DFT results

ZrSiO [P4/nmm]; MACE-MPA-0 (machine-learned potential); C44: 107.7 GPa; Poisson's ratio from the Hill-averaged bulk and shear moduli: 0.277; isotropic aggregate VP: 8.013 km/s; polycrystalline transverse sound velocity: 4.453 km/s; elastic Debye temperature θD: 622.5 K
niobium arsenide (NbAs) [I4₁md]; PET-OMAD-S (machine-learned potential); C44: 75.83 GPa; Poisson's ratio from the Hill-averaged bulk and shear moduli: 0.291; isotropic aggregate VP: 5.612 km/s; polycrystalline transverse sound velocity: 3.046 km/s; elastic Debye temperature θD: 391.9 K [measured: Debye temperature = 450 K (Weyl semimetal phase, single crystal, calorimetric, thermal relaxation calorimetry)]
ordered LiI₀.₅Br₀.₅ [P4/mmm]; PET-OMat-S (machine-learned potential); C44: 16.25 GPa; Poisson's ratio from the Hill-averaged bulk and shear moduli: 0.232; isotropic aggregate VP: 3.258 km/s; polycrystalline transverse sound velocity: 1.923 km/s; elastic Debye temperature θD: 219.1 K
wurtzite HgTe [P63mc]; GGA-PBEsol; C44: 11.44 GPa; Poisson's ratio from the Hill-averaged bulk and shear moduli: 0.351; isotropic aggregate VP: 2.756 km/s; polycrystalline transverse sound velocity: 1.319 km/s; elastic Debye temperature θD: 135.5 K [measured: HgTe (F-43m): Poisson's ratio = 0.344 (isotropic average of measured elastic constants), longitudinal speed of sound = 2.76 km/s (298 K), Debye temperature = 138 K]